First-principles data

| Crystal | Space group | Case | experiment | Functional | Remark | Highest-frequency Γ mode without LO–TO splitting [1/cm] |
|---|---|---|---|---|---|---|
| InGaSe2 | P63mc | - | - | PBE+D3(BJ) | without LO-TO splitting | 266 |
| GaAs | F-43m | on the lattice of GaP | unstrained GaAs (F-43m): highest zone-centre phonon = 267.5 cm⁻¹ (zone-centre TO phonon) | DFT (PBEsol) | without LO-TO splitting | 305 |